DFT results

With PBEsol, we obtain for Al6As2PSb3 (Cm, No. 8) ([100]–[010] shear strain: +1.5%) a calculated energy gap of 0.3 eV.
With r2SCAN+rVV10, we obtain for B2NSb (P-6m2) a calculated energy gap of 0.0 eV.
Calculations on the tungsten molybdenum nitride WMo3N2 (Imm2, No. 44) (ε_biax = +1.6% in the (100) plane) with PBE yield a calculated energy gap of 0.0 eV.
With HSEsol, we obtain for beta-GeTe a calculated energy gap of 0.4 eV. In experiments on GeTe (distorted rock salt, R3m), the band gap is 0.6 eV.